Calculations on barium boride (BaB6) (space group Pm-3m) with r²SCAN yield a calculated bandgap energy of 0.00 eV.

Calculations on fluorite europous fluoride with PBE+D3 yield a TO phonon frequency at Γ of 169 cm^-1. In experiments on it, the zone-centre TO phonon is 194 cm⁻¹ (fluorite, infrared-active F1u mode).

Calculations on orthorhombic diruthenium trisilicide with PBE0 yield a unit-cell parameter a of 11.008 angstrom, a b-axis length of 8.903 angstrom and a c-axis lattice parameter of 5.508 angstrom. Experimentally, it has a = 10.991, b = 8.905, c = 5.495 Å (diffraction, on the paper's own axes).

Calculations on Cu6La4MnS10 (space group P-1) with rev-vdW-DF2 yield a formation energy from the elements of -1.28 eV per atom.

With r2SCAN0, we obtain for CsSbSe2 (space group P21/c) a unit-cell parameter a of 7.924 angstrom, a b-axis length of 10.324 angstrom, a c-axis lattice parameter of 7.354 angstrom and a lattice angle β of 100.85 °.

Calculations on manganous bromide (MnBr2) (space group P-3m1) with r2SCAN0 yield a formation energy from the elements of -1.50 eV per atom. Measurements on MnBr2 (P-3m1) find a formation enthalpy of -371.1 kJ/mol (298 K).

With r2SCAN0, we obtain for EuIr2Si2 (space group I4/mmm) a formation energy from the elements of -1.14 eV per atom.

Calculations on MgB4 (space group Pnma) with revTPSS yield a unit-cell parameter a of 5.380 angstrom, a b-axis length of 4.379 angstrom and a c-axis lattice parameter of 7.498 angstrom. In the lab, it shows a = 5.464, b = 4.428, c = 7.472 Å (diffraction, on the paper's own axes).

Calculations on thorium disilicide (ThSi2) (space group P6/mmm) with HSE06 yield a formation energy from the elements of -0.65 eV per atom. Measurements on it find a formation enthalpy of -174.1 kJ/mol (hexagonal, 298 K).

Calculations on cubic dilithium sulfide with PBE0 yield a unit-cell parameter a of 5.674 angstrom. Experimentally, it has a = 5.71 Å (fluorite, X-ray diffraction).

With HSE06, we obtain for strontium indium oxide (SrIn2O4) (space group Pnma) an atomic volume of 13.2 Å^3/atom. Experimentally, it has a volume of 13.10 Å³/atom (diffraction).

Calculations on CuAl2-type iron digermanide with PBE+D3 (remark: in its own antiferromagnetic order) yield a magnetic moment per atom of 0.00 μB/atom.

With HSEsol, we obtain for BaGa2Ge2O8 (space group P2_1/c) a formation energy from the elements of -2.18 eV per atom.

With r2SCANh, we obtain for layered LiO2V a spin moment at the V site of 1.48 μB.

Calculations on NaCl-type lanthanum monoselenide with HSE06+D3 yield a unit-cell parameter a of 5.976 angstrom. In the lab, it shows a = 6.06 Å (rock-salt).

With vdW-DF2, we obtain for XA-type CoFe2Si a magnetic moment per atom of 1.25 μB/atom. Measurements on it find a saturation moment per atom of 1.22 μB (polycrystal, 5 K, SQUID magnetometry at 5 T).

Calculations on Ba3Gd2P4S16 (space group Pbcn) (geometry optimized with r2SCAN) with HSE06 yield a calculated bandgap energy of 3.40 eV.

Calculations on rock-salt europium monoselenide with revPBE yield a bulk elastic modulus of 39 GPa. In experiments on it, the bulk modulus is 48 GPa (cubic).

Calculations on aluminium antimonide (AlSb) with PBEsol (remark: of the electrons alone, at long wavelengths) yield a real part of the refractive index of 3.44 and a Δn of 0.000. Experimentally, it has a refractive index of 3.1 (at 10000 nm, 300 K, transmission and reflectance).

Calculations on CsCl-type AlIr with vdW-DF-cx yield a formation energy from the elements of -0.93 eV per atom. Experimentally, it has a formation enthalpy of -0.9613 eV/atom (powder, direct synthesis calorimetry).

With revPBE+D3, we obtain for gamma′-trinickel aluminide (space group Pm-3m) a bulk elastic modulus of 207 GPa. As measured, Ni3Al (Pm-3m) has a bulk modulus of 174.3 GPa (γ').

With HSEsol, we obtain for dilithium tetrafluoroberyllate (Li2BeF4) (space group R-3) a calculated Eg^dir of 10.06 eV.

With r²SCAN, we obtain for thallium titanyl phosphate (TlTiO(PO4)) (space group Pna2_1) (remark: of the electrons alone, at long wavelengths) a real part of the refractive index of 2.05 and a Δn of 0.0782.

Calculations on zinc-blende GaAs (space group F-43m) with PBE+D3 yield a unit-cell parameter a of 5.675 angstrom. Experimentally, it has a = 5.654 Å (zinc blende, 300 K).